Calculated properties

r2SCAN predicts that monoclinic ordered Cd0.25Hg0.25Zn0.5S (space group No. 8) has a conduction-band effective mass of 0.15 mₑ.
PBE+SOC gives Sn2C3Si3 (space group P3m1) (at 2 GPa) an average DOS within approximately ±0.2 eV of the Fermi level of 0.084 states/eV per atom.
PBE gives hexagonal MoP (space group No. 194) an average DOS within approximately ±0.4 eV of the Fermi level of 0.444 states/eV per atom.
PBE gives monoclinic LaTaO4 (space group No. 13) (on the lattice of YTaO4) a mean distance to the closest neighbouring atom of 1.971 Å and a La-site bond length averaged over the 8 nearest neighbours of 2.412 Å.
PBEsol predicts that orthorhombic CoCu3 (space group No. 65) (+3% uniaxial strain along [100]) has a mean atomic volume of 11 Å^3/atom.
HSE06@PBE gives tetragonal ordered Sr0.5Ca0.5F2 (space group No. 123) a computed band-gap energy of 8.9 eV.
WC gives rhombohedral Li2Co3TaO8 (space group No. 166) (remark: doubtful: it includes the strain energy of another functional's geometry) a heat of formation of -1.8 eV per atom.
rVV10 predicts that tetragonal MgSnO2 (space group No. 99) (remark: doubtful) has a lattice parameter c of 4.763 Å.
PBEsol gives cubic InS (space group No. 225) (on the lattice of GdS) an average DOS within approximately ±0.4 eV of the Fermi level of 0.425 states/eV per atom.
r2SCAN+D3(BJ) predicts that trigonal Sn2PbSi (space group No. 156) (at 4.5 GPa) has an average DOS within approximately ±0.2 eV of the Fermi level of 0.188 states/eV per atom and a mean Fermi speed of 4.731 10⁵ m/s.
r2SCAN gives MnS2 (space group Pnnm) (+4.5% biaxial strain in the (001) plane) a magnetic moment of 0.0 μB per atom.
In the lab, unstrained Lu2O3 (I213) shows a volume of 14.02 Å³/atom (diffraction). PET-OMat-S (machine-learned potential) predicts that hexagonal Lu2O3 (-0.75% biaxial strain in the (0001) plane) has a mean atomic volume of 13 Å^3/atom.
PET-OMat-S (machine-learned potential) predicts that Zr5CN4 (space group R-3m) has a bulk modulus B of 232 GPa.
HSE06@PBE predicts that a two-dimensional structure of WTe2 has an electron affinity χ of 3.4 eV.
PBEsol gives hexagonal LaFeNi4 (space group No. 187) (+2.25% biaxial strain in the (0001) plane) a magnetic moment of 0.7 μB per atom.
PBEsol predicts that trigonal SnGe2Te3 (space group No. 164) (+3% uniaxial strain along [11-20]) has a mean transverse normal strain of -0.774 %.
SevenNet-0 (machine-learned potential) predicts that monoclinic LaScO3 (space group No. 10) (remark: without LO-TO splitting) has a maximum zone-center phonon frequency (no LO-TO splitting) of 576 cm^-1.
PBE+D3(BJ) predicts that Al4Se3S (space group P3m1) has a lowest optical phonon frequency at Γ (imaginary shown as negative) of 23.50 cm^-1.
PBE gives a sheet of BiBr3 an electron affinity χ of 4.3 eV.
r2SCAN+D3(BJ) predicts that tetragonal Na3V6N11 (space group No. 100) (+1.2% biaxial strain in the (100) plane) has a hole conductivity effective mass (directional harmonic mean) of 1.702 mₑ.
PBEsol predicts that orthorhombic Cu3In5Sn3Sb (space group No. 38) (+1.6% uniaxial strain along [010]) has a unit cell dimension a of 4.460 Å, a length of lattice vector b of 9.448 Å, a lattice parameter c of 13.30 Å, a ρ_calc of 7.365 g/cm³, a mean distance to the closest neighbouring atom of 2.735 Å and a shortest In–neighbor distance in the first coordination shell of 2.691 Å.
PBEsol predicts that rhombohedral ordered InGa0.5Al0.5O3 (space group No. 146) (+0.5% biaxial strain in the (11-20) plane) has a strain energy Es of 0.423 meV/atom and a mean in-plane stress σ∥ (positive = tensile) of 1.499 GPa.
TPSS gives rhombohedral BaFe2TiO6 (space group No. 146) (remark: doubtful: it includes the strain energy of another functional's geometry) a heat of formation of -2.1 eV per atom.
PBE predicts that trigonal TaMoC2 (space group No. 164) (on the lattice of TaNbC2) has a ρλ figure of merit for basal-plane transport of 12.81 10⁻¹⁶ Ω m² and a bulk resistivity × MFP, c direction of 7.504 10⁻¹⁶ Ω m².